Calculated properties

At the r2SCAN, at 300 K with vibrations level, LaTaO₄ (lanthanum tantalate) [P2/c] shows a volume at 300 K with vibrations by r2SCAN of 13.94 Å³ per atom. Experimentally, LaTaO4 (Cmc21) has a volume of 13.72 Å³/atom (diffraction).

According to hybrid DFT (HSE06), Li4Lu2HfPt9Be38 [Imm2] has a calculated band gap of 0.61 eV.